Al₃CuIn₂O₈ [Cm], -0.8% (001) biaxial strain / DFT-PBE / density of electronic states g(E) within roughly 0.4 eV on either side of the Fermi level 0.115 states/eV per atom / highest spin magnetic moment among all atomic sites 0.083 Bohr magnetons / strain energy per atom 1.220 meV atom⁻¹ / mean in-plane stress σ∥ (positive = tensile) -1.941 GPa
STe₄Zn₅ [R3m] / LAK / hole conductivity effective mass (directional harmonic mean) 0.278 m_e
AlAs₂In₂Sb [Imm2], +2% uniaxial deformation along [001] / PBE+D3 / volume 29.0 Å3/atom
Nb4C3 [R-3m], -1.5% uniaxial strain along [11-20] / DFT-PBEsol (remark: doubtful: the cells may differ in a second way, such as a distortion that only some of them made, so their differences needn't come from the stated change) / c-axis length 30.50 Å / calculated density 7.970 g/cm^3 / nearest-neighbor distance averaged over all atoms 2.170 Å / shortest center-to-vertex distance in the Nb coordination polyhedron 2.137 Å / largest Nb–ligand distance in the first coordination shell 2.238 Å / ⟨ε⊥⟩ 0.410 %; vs experiment: unstrained Nb4C3 (laitakarite type, R-3m): a = 3.14, c = 30.1 Å
HfO₆Pb₂Ti [P4mm] / DFT-r2SCAN (remark: doubtful: it includes the strain energy of another functional's geometry) / E_f -2.72 eV per atom
A15 GeV₃ [Pm3̄n] / DFT-PBE / E_f -0.33 eV per atom; vs experiment: formation enthalpy -141.2 kJ/mol (cubic, 298 K)
PdPtSe₄ [P2₁/c] / rev-vdW-DF2 / shortest center-to-vertex distance in the Se coordination polyhedron 2.440 Å / largest Se–ligand distance in the first coordination shell 2.478 Å
GeMgO₆SiZn [R3], +1.5% (0001) biaxial strain / DFT-PBEsol (remark: doubtful) / hole conductivity effective mass (directional harmonic mean) 3.247 m_e
Mn3Sn3SiO8 [Cmc21] / PBE+U / highest spin magnetic moment among all atomic sites 4.540 Bohr magnetons
FeMoSi₂ [P2₁] / DFT (LDA) / calculated band gap Eg 0.00 eV
Fe3Co4Ni2Sn3 [P-3m1] / PET-OMat-S (machine-learned potential) / bulk elastic modulus 148 GPa
NbW₆ [C2/m] / GFN1-xTB (tight binding) / Voigt–Reuss–Hill shear modulus 143.0 GPa / aggregate Young's modulus Y (VRH) 369.5 GPa
GeO₄Sn [Cmmm] / PET-MAD-S 1.6 (machine-learned potential) / softest optical mode frequency at q = 0 (negative if unstable) 136.3 cm⁻¹
Cd₃S₂Se [P3m1], -3% equibiaxial strain in (101̄0), other strain components zero / DFT-PBEsol / calculated smallest valence-to-conduction band gap at the same k-point 0.768 eV
WTaCAl [R3m] / DFT-PBE / elastic tensor component C44 -4.87 GPa
CGeSiSn [R3m] / rVV10 / density of electronic states g(E) within roughly 0.2 eV on either side of the Fermi level 0.395 states/eV per atom / average electron speed at the Fermi level 7.682 10⁵ m/s
CoPdPt₂Si₄ [Pm] / PET-OMat-S (machine-learned potential) / volume 14.3 Å3/atom
hexagonal diamond Si / DFT-HSE06 / calculated band gap Eg 1.05 eV; vs experiment: band gap 1.2 eV (4-layer polytype, optical transmission)
InGa4Sb5 [R3m] / DFT-PBE / calculated band gap Eg 0.00 eV
α-Si₂W, -1.6% (001) biaxial strain / PBE+SOC / density of electronic states g(E) within roughly 0.2 eV on either side of the Fermi level 0.099 states/eV per atom
Ge-I / DFT (LDA) / calculated smallest valence-to-conduction band gap at the same k-point 0.299 eV
GeSiW [P3₂12], +0.75% uniaxial deformation along [0001] / DFT-PBEsol / volume 14.1 Å3/atom
Ge15C [Amm2] / SCAN / density of electronic states g(E) within roughly 0.4 eV on either side of the Fermi level 0.075 states/eV per atom
GaIn₂N₄Sc [P3m1] / GW (G0W0@PBEsol) / calculated band gap Eg 1.28 eV